[DFT-r2SCAN] Mg2PtSi (P6_3/mmc): atomic volume = 16.8 Å³ per atom; vs lab value: volume = 16.73 Å³/atom (diffraction)